Compound & Symmetry & Case & measured & Method & Computed minimum direct band gap [eV] \\
\hline
Ga$_2$SeTe$_2$ & Cc, no. 9 & under biaxial strain of -1.5% in the (010) plane & unstrained Ga2SeTe2 (defect zincblende, vacancies without long-range order, F-43m): band gap 1.27 eV (optical transmission and reflectance) & HSE06 & 1.895 \\